Computed values

At the AM05 level, zinc-blende germanium carbide in F-43m, no. 216 shows a volume per atom of 11.9 A^3/atom.
At the SevenNet-l3i5+D3(BJ) (machine-learned potential) level, a two-dimensional structure of hexagonal WS2 (tungsten(IV) sulfide) in P63/mmc, no. 194 (1 layer thick) shows a cleaving energy of 0.54 J/m^2.
According to PBE+rVV10L, orthorhombic Sb2Se3 (diantimony triselenide) in Pnma, no. 62 (remark: doubtful: it includes the strain energy of another functional's geometry) has an enthalpy of formation of -0.26 eV atom⁻¹. In experiments on Sb2Se3 (Pnma), the formation enthalpy is -127.9 kJ/mol (powder, 298.15 K, direct-synthesis block calorimetry).
At the PBE level, a neutral lutetium antisite on the gold site in B2 LuAu in Pm-3m, no. 221 (periodic cell with 32 atoms) shows an average nearest-neighbor outward relaxation at the defect site of 0.140 Å and a largest atomic shift in the host crystal of 0.242 Å.
At the PBEsol level, a substitutional arsenic impurity at the sulfur site in spinel CuTi2S4 (12.5% As doping) (remark: doubtful) shows an electronic DOS in a window of about ±0.4 eV centered on the Fermi energy of 0.389 states/eV per atom.
At the r2SCAN level, cubic Mg4AgAu3 in Im-3m, no. 229 shows a volume per atom of 17.5 A^3/atom.
According to PBEsol, the (11-20) surface of CdHgSeTe in P3m1 (8.8 Å film) has an ionisation energy of 5.37 eV.
At the PBEsol level, a sheet of Ga6Te3SeS2 shows a mean nearest-neighbor separation of 2.478 Å, a separation of the outermost nuclei along the surface normal of 4.926 Å, an a-axis length of 6.676 Å, an average distance between Se and its 3 nearest neighbours of 2.529 Å and an average distance between S and its 3 nearest neighbours of 2.411 Å.
At the PBE level, Li substituting for Ag (next to 1 Ag, 7 Cu and 4 Sn) in AuAg3Cu8Sn4 in Cm (1 in 6) shows an a-axis length of 11.53 Å, a b of 8.907 Å, a lattice constant c of 5.793 Å, a mean distance between the dopant and its 12 nearest neighbours of 2.806 Å and a change in cell volume per atom of -1.039 %.
At the PBE level, the (100) surface of Zr2Ti3N5 in C2/m (9.0 Å film) shows a calculated electronic band gap of 0.00 eV.
At the PET-OMat-S (machine-learned potential) level, the (100) surface of orthorhombic Fe3Co in Pmma, no. 51 (slab thickness = 5.9 Å) shows an E_surf of 2.47 J/m^2.
At the LDA level, the (010) surface of monoclinic Sc2InAlN4 in C2/m, no. 12 (slab thickness = 7.9 Å) shows an electron affinity χ of 3.50 eV.
According to revTPSS, a substitutional sulfur impurity at the carbon site (site 3 of 3) in monoclinic Hf2CN in C2, no. 5 (1 of 9 replaced) (remark: doubtful: it includes the strain energy of another functional's geometry) has a substitutional energy of 0.94 eV.
According to MACE-MPA-0 (machine-learned potential), the (110) surface of tetragonal HfNbC2 in P4/mmm, no. 123 (slab thickness = 4.6 Å) has an E_surf of 1.91 J/m^2.
According to r2SCAN, the (100) surface of monoclinic WMo3 in C2/m, no. 12 (slab thickness = 13.3 Å) has a mean nearest-neighbor separation of 2.678 Å, a z_max − z_min of the slab's atomic positions of 11.03 Å and a shortest interatomic distance of 2.635 Å.
According to PBEsol, the (11-20) surface of rhombohedral Ce2NAs in R-3m, no. 166 (slab thickness = 7.5 Å) has a mean nearest-neighbor separation of 2.448 Å, a z_max − z_min of the slab's atomic positions of 6.218 Å and a shortest interatomic distance of 2.278 Å.
According to PBEsol, the (100) surface of orthorhombic Ni2GeSi in Pmn21, no. 31 (slab thickness = 10.1 Å) has an E_surf of 1.90 J/m^2.
According to HSE06@PBE, orthorhombic SiGe in Imm2, no. 44 ((110) biaxial strain, ε∥ = -1.2%) has a calculated maximum bandgap in the neighbourhood of the Fermi energy of 0.980 eV and a calculated occupied-unoccupied gap of 0.980 eV. In the lab, Si0.5Ge0.5 (alloy, amorphous) shows an optical gap of 1.43 eV (film, hydrogenated a-Si,Ge:H, about 50 at.% Ge, magnetron sputtered, Tauc plot).
According to SevenNet-l3i5 (machine-learned potential), the (110) surface of Co2NiSi6 in Immm (12.2 Å film) has an E_surf of 1.25 J/m^2.
According to LDA, rhombohedral Y2Ni2SiTe in R3m, no. 160 has an elastic-constant Debye temperature TD of 356.1 K.
At the r2SCAN level, a two-dimensional structure of VS2 (vanadium(IV) sulfide) (remark: doubtful) shows an electron affinity χ of 5.80 eV.
At the revPBE level, the (110) surface of SnHfO4 in I41md (7.3 Å film) shows a calculated electronic band gap of 2.43 eV.
According to LDA, the (0001) surface of D019 Fe3Ge in P63/mmc, no. 194 (slab thickness = 4.2 Å) (remark: doubtful: it includes the strain energy of another functional's geometry) has an E_surf of 2.08 J/m^2.
At the r2SCAN level, a substitutional zirconium impurity at the titanium site in orthorhombic TiMoSi2 in Pmn21, no. 31 (12.5% Zr doping) shows an electronic DOS in a window of about ±0.4 eV centered on the Fermi energy of 0.517 states/eV per atom.
At the SevenNet-l3i5 (machine-learned potential) level, a neutral iron antisite on the palladium site (next to 2 Fe, 2 Mn, 6 Ni and 2 Pd) in monoclinic MnFe2Pd3Ni6 in Pm, no. 6 (24-atom supercell, referenced to the pure elements) shows a formation energy E_f of 0.10 eV.
According to MACE-MPA-0 (machine-learned potential), the (010) surface of Ta2O5 in Cmmm (6.5 Å film) has an E_surf of 0.70 J/m^2.
According to PBE, the (11-20) surface of rhombohedral CdZnO2 in R3m, no. 160 (slab thickness = 6.7 Å) has an ionisation energy of 5.75 eV.
At the PBE level, monoclinic WMo in P21/m, no. 11 shows an electronic DOS in a window of about ±0.2 eV centered on the Fermi energy of 0.540 states/eV per atom and a mean Fermi speed of 7.110 10⁵ m/s.
According to r2SCAN, orthorhombic Al4PSb3 in Pmm2, no. 25 has a calculated electronic band gap of 0.92 eV.
At the mBJ level, rhombohedral Li2TaNbO6 in R3, no. 146 shows a calculated electronic band gap of 4.39 eV.
According to PBEsol, Pd substituting for Co in fluorite-type CoSi2 in Fm-3m (1 in 8) has a substitutional energy of 0.69 eV.
At the PBE level, the (11-20) surface of AlB2 in P6/mmm (7.5 Å film) shows an electronic DOS in a window of about ±0.2 eV centered on the Fermi energy of 0.176 states/eV per atom.